[DFT (PBEsol)] SnHfGe2O8 in P2/m: volume per atom = 11 Å3/atom
[MS2] Hf4CN3 in Pm-3m: volume per atom = 12 Å3/atom
[DFT (PBEsol)] TaTiGe2Si2 in C2: volume per atom = 15 Å3/atom
[DFT (PBE)] pilsenite (Bi4Te3) in R-3m: volume per atom = 36 Å3/atom [experiment: volume = 34.22 Å³/atom (diffraction)]
[r2SCAN+D3(BJ)-ATM] SbI3Cl8 in P-1: volume per atom = 32 Å3/atom [experiment: volume = 31.29 Å³/atom (diffraction)]
[PET-MAD-S 1.6 (machine-learned potential)] WTeCr2O12 in P4: volume per atom = 12 Å3/atom
[DFT-LDA] zinc-blende CdSe in F-43m: volume per atom = 27 Å3/atom [experiment: CdSe (P63mc): volume = 28.05 Å³/atom (diffraction)]
[PET-OMat-S (machine-learned potential)] In3GaP4 in R3m: volume per atom = 25 Å3/atom
[MEAM (force field)] NiCu3 in Pm-3m: volume per atom = 12 Å3/atom
[PET-OMat-S (machine-learned potential)] Na3In2CoO6 in C2/m: volume per atom = 12 Å3/atom
[DFT (PBE)] LiAg3 in Fmmm: volume per atom = 17 Å3/atom
[PBE+D2] Si4GeC3 in P-43m: volume per atom = 13 Å3/atom